Within HSE06@PBE, monoclinic ordered Ge₀.₅Si₀.₅O₂ (C2) is found to have a calculated energy gap of 6.29 eV.
Within rev-vdW-DF2, rhombohedral NbSTe (R3m) is found to have a calculated energy gap of 0.00 eV.
Within GW (G₀W₀@PBEsol), LiNbO2 (P63/mmc) (-3.6% uniaxial strain along [0001]) is found to have a calculated energy gap of 2.36 eV.
monoclinic ordered MoSe₁.₇₅Te₀.₂₅ (Pm) ((001) biaxial strain, ε∥ = +4.5%, ε⊥ = 0) was studied in PBE+SOC, where its calculated energy gap equals 0.26 eV.
GeSi3O8 (C2) was studied in vdW-DF-cx, where its calculated energy gap equals 4.88 eV.
Within PBE, trigonal PbSi₂C₃ (P3m1) (under 1.5 GPa pressure) is found to have a calculated energy gap of 0.43 eV.
Within LAK, Pb2Si3C5 (P3m1) (on the lattice of Sn2Si3C5) is found to have a calculated energy gap of 0.83 eV.
Within PBE, Ni3Cu2Al5 (P4/mmm) (+1.5% uniaxial strain along [110]) is found to have a calculated energy gap of 0.00 eV.
tetragonal SnSi₅Ge₆ (P4̄m2) was studied in GW (G₀W₀@PBE), where its calculated energy gap equals 0.72 eV.
Within HSE06@PBE, tetragonal PdCs₂Br₄ (P4/mmm) is found to have a calculated energy gap of 2.87 eV.
tetragonal TaLaCa₂N₄ (I4̄m2) was studied in PBE, where its calculated energy gap equals 0.00 eV.
Within GW (G₀W₀@PBEsol), 4H diamond (C) (P63/mmc) is found to have a calculated energy gap of 5.78 eV. Measurements on C (diamond, Fd-3m) find a band gap of 5.5 eV.
trigonal Te (P3₁21) (under biaxial strain of -0.75% in the (101̄0) plane) was studied in HSE06+D3(BJ), where its calculated energy gap equals 0.67 eV. In the lab, unstrained Te (hexagonal, P3121) shows a band gap of 0.33 eV.
orthorhombic Ga₂BP₃ (Imm2) was studied in HSE06@PBE, where its calculated energy gap equals 1.50 eV.
Within r²SCAN, cubic Cr₂TlKF₆ (Fm3̄m) (under biaxial strain of +3% in the (001) plane) is found to have a calculated energy gap of 0.00 eV.
Within HSE06@PBE, α-SnCsBr₃ (ε_[110] = +2%, uniaxial) is found to have a calculated energy gap of 1.22 eV.
TiSiC2 (P3m1) was studied in HSE06, where its calculated energy gap equals 1.65 eV.
Within LDA, cubic AgNiAu₂ (F4̄3m) is found to have a calculated energy gap of 0.00 eV.
Within HSE06+D3(BJ)-ATM, orthorhombic Y₂O₃ (Pbcn) is found to have a calculated energy gap of 6.00 eV. Experiment gives Y2O3 (Ia-3) a band gap of 5.6 eV (approximate).
orthorhombic Pb₂Cd₃Pt₃ (Pmm2) (cell parameters taken from Pt₃Cd₃Sn₂) was studied in rSCAN, where its calculated energy gap equals 0.00 eV.
hexagonal diamond Si (P6₃/mmc) (under biaxial strain of +1.2% in the (0001) plane) was studied in GW (G₀W₀@LDA), where its calculated energy gap equals 0.98 eV. Experiment gives unstrained Si (4-layer polytype, P63/mmc) a band gap of 1.2 eV (optical transmission).
orthorhombic Nb₃Zr₂CN₄ (Immm) (under biaxial strain of -3% in the (001) plane) was studied in PBEsol, where its calculated energy gap equals 0.00 eV.
trigonal MoNbSnSe₆ (P3m1) was studied in SCAN, where its calculated energy gap equals 0.00 eV.
orthorhombic BiBa₄Sb (Cmmm) was studied in PBE, where its calculated energy gap equals 0.00 eV.